DFT results

Formula, Space group, System, Method, Remark, Result, lab value
Mo4GaTe8, F-43m, "+2% biaxial strain in the (001) plane, other dimensions held", PBE, -, maximum local spin moment 0.199 Bohr magnetons; E_strain 8.235 meV per atom; half-trace of the in-plane stress tensor (compression negative) 2.602 GPa, -
Ni2OF2, P42/nmc, -, PBE+U, -, maximum local spin moment 1.790 Bohr magnetons, -
Cr2BiYO6, #146, +3.6% biaxial strain in the (0001) plane, WC, -, maximum local spin moment 2.860 Bohr magnetons, -
V2MgCa2O7, #36, -, r2SCAN, -, maximum local spin moment 0.900 Bohr magnetons, -
Sn2Ni2K2O7, #162, -, PBE+U, -, maximum local spin moment 1.790 Bohr magnetons, -
NdOBr, Cmme, "+1.5% uniaxial strain along [100], other dimensions held", PBE0, -, maximum local spin moment 2.837 Bohr magnetons, -
MnPS3, C2/m, +1.8% shear strain between [010] and [100], LDA, -, maximum local spin moment 3.992 Bohr magnetons, "unstrained MnPS3 (monoclinic layered, antiferromagnetic, C2/m): ordered moment 4.43 μB (for Mn, neutron powder diffraction)"
VCaS3, #99, -, PBEsol, -, maximum local spin moment 1.007 Bohr magnetons, -
FeLi4F7, #216, -, PBEsol, -, maximum local spin moment 4.156 Bohr magnetons, -
PtMnTe2, #51, +2% uniaxial strain along [100], HSE06, -, maximum local spin moment 4.178 Bohr magnetons, -
hcp Ni, #194, spins alternating (0001) planes, PBE, -, maximum local spin moment 0.126 Bohr magnetons, "Ni (fcc, Fm-3m): ordered moment 0.6 μB (for Ni, 0 K, neutron diffraction)"
NiBrI, #160, +3% biaxial strain in the (0001) plane, vdW-DF-C09, -, maximum local spin moment 1.283 Bohr magnetons, -
Fe8Zn3MnO16, #115, -, r2SCAN, -, maximum local spin moment 4.270 Bohr magnetons, -
V2Se5, #65, -, PBE, -, maximum local spin moment 0.659 Bohr magnetons, -
Fe2ScAlO6, #146, -, mBJ, -, maximum local spin moment 4.041 Bohr magnetons, -
FeSrCO2, #123, spins alternating (110) planes, HSE06, -, maximum local spin moment 3.194 Bohr magnetons, -
CrScO3, #62, -, r2SCAN, -, maximum local spin moment 2.850 Bohr magnetons, "ordered moment 2.7 μB (for Cr, at 1.5 K, by neutron diffraction, on a powder)"
ZrVS4, P-6m2, -, PBE+D3(BJ), -, maximum local spin moment 0.800 Bohr magnetons, -
BiMnS2Cl, #12, "+3% biaxial strain in the (001) plane, other dimensions held", BLYP+U, -, maximum local spin moment 4.609 Bohr magnetons, -
MgCuO2, P-6m2, -, WC, doubtful, maximum local spin moment 0.001 Bohr magnetons, -
CdMnSSe, P3m1, spins ferromagnetic, PBE+D2, -, maximum local spin moment 4.155 Bohr magnetons, -
NaCoZrF7, Cmcm, -, r2SCAN, -, maximum local spin moment 2.760 Bohr magnetons, -
MnCdTe2, #160, -, PBEsol, not the ground state, maximum local spin moment 4.323 Bohr magnetons, -
Mn2AsCl, #99, +1.2% biaxial strain in the (001) plane, PBE, -, maximum local spin moment 4.103 Bohr magnetons, -
cubic VSrO3, -, spins alternating (111) planes, HSEsol, "doubtful: a missing or small moment may come from starting with too little spin, or none", maximum local spin moment 0.000 Bohr magnetons, -
Cr4KCsO9, #12, -, r2SCAN, -, maximum local spin moment 2.710 Bohr magnetons, -
V4Fe4Ge7, #139, -, PBE, -, maximum local spin moment 1.390 Bohr magnetons, -
Co3NbLi4O8, #166, -, PBE+U, -, maximum local spin moment 2.806 Bohr magnetons, -
V2NaO5, #59, -, PBE, -, maximum local spin moment 0.606 Bohr magnetons, -
Pd8Eu3Be, #194, -, PBE+U, -, maximum local spin moment 6.740 Bohr magnetons, -
NiHf4Si, #124, -, PBE, -, maximum local spin moment 0.000 Bohr magnetons, -
PMnO3, #99, -, PBE, not the ground state, maximum local spin moment 3.846 Bohr magnetons, -